Calculated properties

With DFT (PBEsol), we obtain for Sr2BN2I (R-3m) an average electron effective mass of 0.37 m₀.
Experiment gives Cu2HgSnTe4 (I-42m) a thermal conductivity of 1.1 W/(m K) (295 K, less the electrons' part, lattice part). With DFT (PBEsol), we obtain for stannite Cu2HgSnTe4 a minimum optical phonon frequency ω_min at the Γ point (imaginary modes negative) of 36.17 1/cm and a κL along the c axis at 300 K of 2.516 W m⁻¹ K⁻¹.
With DFT (PBEsol), we obtain for Cs2SeCl4Br2 (I4/mmm) (-1.5% biaxial strain in the (001) plane) (remark: without LO-TO splitting) a top zone-centre optical mode of 263 1/cm.
Calculations on LaScCuSi2 (I-4m2) with PET-MAD-S 1.6 (machine-learned potential) yield a polycrystalline shear modulus in the Voigt-Reuss-Hill approximation of 44.06 GPa, a Young's modulus (Voigt–Reuss–Hill average) of 111.3 GPa, a c11 of 136.6 GPa, a c12 of 63.17 GPa, a c13 of 46.95 GPa and a c33 of 122.5 GPa.
With DFT (r2SCAN), we obtain for Hf3Sn (Pm-3n) a density of states within about 0.2 eV of the Fermi energy of 1.147 states/eV per atom.
With DFT (LDA), we obtain for Tl2AsBi (I-42d) a minimum optical phonon frequency ω_min at the Γ point (imaginary modes negative) of 13.94 1/cm.
With DFT (PBEsol), we obtain for ordered In0.5Al0.5N (R-3m) (at 5 GPa) a volume of 10 Å^3/atom.
With HISS, we obtain for LuTiNO2 (I212121) a calculated minimum direct band gap of 3.386 eV, a direction-averaged hole mass mh (harmonic mean) of 0.815 m₀, a polycrystalline shear modulus in the Voigt-Reuss-Hill approximation of 108.2 GPa, a Young's modulus (Voigt–Reuss–Hill average) of 279.5 GPa, a ν_VRH of 0.292 and a longitudinal wave speed cL in a polycrystal of 6.759 km s⁻¹.
With hybrid DFT (HSE06), we obtain for Mg3Y4Al (P4/mmm) (remark: without LO-TO splitting) a top zone-centre optical mode of 231 1/cm.
Calculations on K2LaYTe4 (P2/m) with TASK (remark: doubtful) yield an average electron effective mass of 0.62 m₀.
With r2SCAN+D3(BJ), we obtain for TiAs2O6H2 (P-3) a total (electronic + ionic) dielectric constant of 13.
With DFT (LDA), we obtain for BaSrAu4 (C2/m) a density of states within about 0.4 eV of the Fermi energy of 0.360 states/eV per atom.
Calculations on Rb2SrCd2S4 (C2/m) (+2% biaxial strain in the (001) plane, other dimensions held) with DFT (r2SCAN) yield a minimum optical phonon frequency ω_min at the Γ point (imaginary modes negative) of 41.18 1/cm, a mean electronic dielectric constant ε∞ of 3.997 and a zero-frequency electronic refractive index (directional average) of 1.999.
With DFT (r2SCAN), we obtain for Zr2Ga (I4/mmm) a volumetric mass density of 6.965 g/cm^3, an average distance from each atom to its closest neighbor of 2.905 Å, a lattice parameter a of 3.601 Å, a lattice parameter c of 9.272 Å and a mean distance d_avg of the 14 nearest atoms from the Zr site of 3.182 Å.
Calculations on CoNiFe (Imm2) with DFT (r2SCAN) yield a minimum optical phonon frequency ω_min at the Γ point (imaginary modes negative) of 112.6 1/cm.
With vdW-DF2, we obtain for Mg2AuAg (Fm-3m) a density of states within about 0.2 eV of the Fermi energy of 0.299 states/eV per atom, a Fermi-surface average of vF of 12.25 10⁵ m/s, a direction-averaged ωp of 7.912 eV and a (ρλ)_avg over directions of 9.976 10⁻¹⁶ Ω m².